Within LDA, SnAsS3 (C2/m) is found to have an E_form of -0.28 eV per atom.
Within PBEsol, AgCu3Al3 (I4mm) (at the lattice parameters of AgCu3In3) is found to have an avg. NN distance r_NN of 2.731 Å and an average distance from the Al site to the atoms in its nearest-neighbour shell of 2.963 Å.
In the lab, YBO2Se (Cmc21) shows a band gap of 3.45 eV (optical). Within B1WC, YBO2Se (Cmc2_1) is found to have a calculated energy gap of 3.37 eV.
Al5As2Sb3 (R-3m) (+2% [0001] uniaxial strain) was studied in HSE06, where its calculated energy gap equals 0.00 eV.
Ti3MoPd2 (P-3m1) was studied in MACE-MPA-0 (machine-learned potential), where its volume per atom equals 15.7 Å³/atom.
SnPtS4 (P-4m2) was studied in mBEEF (remark: doubtful: it includes the strain energy of another functional's geometry), where its E_form equals -0.43 eV per atom.
Within PBEsol, IrNi5 (P-62m) (-0.75% biaxial strain parallel to (0001)) is found to have a net magnetic moment μ of 0.61 μB/atom.
Zr4VGe3 (I4/mcm) was studied in HSE06, where its volume per atom equals 18.1 Å³/atom.